formula, space group, system, theory, remark, V/N [A^3/atom], lab value
rocksalt europium monoxide, -, +1% uniaxial strain along [111], DFT-PBE, -, 16.2, unstrained EuO (Fm-3m): volume = 17.01 Å³/atom (diffraction)
PtS₄Sn, "P-3m1, #164", +1% biaxial strain in the (0001) plane, PET-OMAD-S+D3(BJ) (machine-learned potential), doubtful: it relaxed to a cell whose proportions differ from the given one's by over 8%, 18.3, -